Within PBE, triclinic TiGeSi2N4O2 (P1) is found to have a V/N of 13.8 Å³/atom. NaLaZr2O6 (Amm2) was studied in MACE-MPA-0 (machine-learned potential), where its V/N equals 14.6 Å³/atom. Within MACE-MPA-0 (machine-learned potential), monoclinic AgCuSnSe3 (Cm) (uniaxially strained by -0.75% along [100]) is found to have a V/N of 26.1 Å³/atom. tetragonal ScHfCo2 (P4/mmm) (P4/mmm configuration, 67% heteroatomic pairs) was studied in PET-OMat-S (machine-learned potential), where its V/N equals 15.5 Å³/atom. Within PET-OMat-S (machine-learned potential), tetragonal GeBiSbSe4 (I-4m2) is found to have a V/N of 27.4 Å³/atom. tetragonal tin(IV) oxide (P42/nmc) was studied in SCAN, where its V/N equals 11.2 Å³/atom. Measurements on SnO2 (P42/mnm) find a volume of 11.91 Å³/atom (diffraction). Within PBEsol+D3(BJ), α-SnO (P4/nmm) is found to have a V/N of 16.2 Å³/atom. Measurements on it find a volume of 18.13 Å³/atom (296 K, diffraction). trigonal InGaAlAs3 (P3m1) was studied in PET-MAD-S 1.6 (machine-learned potential), where its V/N equals 24.7 Å³/atom. orthorhombic indium(II) sulfide (-2.25% (001) biaxial strain) was studied in PBEsol, where its V/N equals 22.3 Å³/atom. As measured, unstrained InS (Pnnm) has a volume of 23.29 Å³/atom (diffraction). Within MACE-MPA-0+D3(BJ) (machine-learned potential), monoclinic TaNbO5 (Cm) is found to have a V/N of 14.3 Å³/atom. monoclinic ordered In0.75Ga0.25N (Pm) (uniaxially strained by +1% along [010]) was studied in PBEsol, where its V/N equals 14.4 Å³/atom. Within PET-MAD-S 1.6 (machine-learned potential), tetragonal Sr2TiNbO6 (P4/mmm) (+0.8% (100) biaxial strain) is found to have a V/N of 12.7 Å³/atom. cubic MnMg2In (Fm-3m) was studied in LDA, where its V/N equals 19.1 Å³/atom. tetragonal Fe6PtPd5 (P4/mmm) was studied in MACE-MPA-0 (machine-learned potential), where its V/N equals 14.0 Å³/atom. Within PET-MAD-S 1.6+D3(BJ) (machine-learned potential), rhombohedral KLiSb2F12 (R-3m) is found to have a V/N of 17.9 Å³/atom. hexagonal ordered Si0.5Ge0.5 (P63/mmc) was studied in GFN1-xTB (tight binding), where its V/N equals 18.6 Å³/atom. SC16 gallium monoarsenide was studied in GFN1-xTB (tight binding), where its V/N equals 22.1 Å³/atom. As measured, GaAs (F-43m) has a volume of 22.59 Å³/atom (diffraction). Within SevenNet-l3i5 (machine-learned potential), trigonal HfMoN (P3m1) is found to have a V/N of 13.5 Å³/atom. Within r2SCAN, Pb2CuTeO6 (I4/m) (+2% biaxial strain in the (001) plane) is found to have a V/N of 13.1 Å³/atom. Within SevenNet-l3i5 (machine-learned potential), monoclinic yttrium orthoniobate (P2/c) (-2% (010) biaxial strain) is found to have a V/N of 12.4 Å³/atom. Experimentally, unstrained YNbO4 (C2/c) has a volume of 12.22 Å³/atom (diffraction). rhombohedral YSc3In3N7 (R3m) was studied in PET-OMAD-S (machine-learned potential), where its V/N equals 12.2 Å³/atom. Within PBE, G-phase Hf6Ni16Si7 is found to have a V/N of 12.8 Å³/atom. LaCuZr2O6 (P4/mmm) was studied in r2SCAN+D3(BJ), where its V/N equals 13.6 Å³/atom. InGa3TeSe3 (P3m1) (+3% uniaxial strain along [11-20]) was studied in r2SCAN+D4, where its V/N equals 27.8 Å³/atom. Within PBEsol, tetragonal Cs2ZrF4Br2 (P4/mmm) (uniaxially strained by +1% along [001]) is found to have a V/N of 25.6 Å³/atom. Within PBEsol, monoclinic PbSbS2Br (C2/m) (uniaxially strained by +1% along [100]) is found to have a V/N of 27.7 Å³/atom. C15 CaPd2 (Fd-3m) (at 12 GPa) was studied in revTPSS, where its V/N equals 17.0 Å³/atom. Within r2SCAN, BaTi2HfO6 (P4/mmm) (at 16 GPa) is found to have a V/N of 11.0 Å³/atom. cubic Li2AuIn (F-43m) (pressure: 5 GPa) was studied in PBE, where its V/N equals 16.3 Å³/atom. In experiments on Li2AuIn (F-43m) at ambient pressure, the volume is 16.90 Å³/atom (diffraction). Within optB88-vdW, tetragonal BaCa2Sn3O9 (P4/mmm) is found to have a V/N of 14.0 Å³/atom. Within SevenNet-l3i5 (machine-learned potential), hexagonal Mg2Zr3O8 (P63mc) is found to have a V/N of 13.0 Å³/atom. Within PBEsol, CuCo2InO4 (C2/m) is found to have a V/N of 10.6 Å³/atom.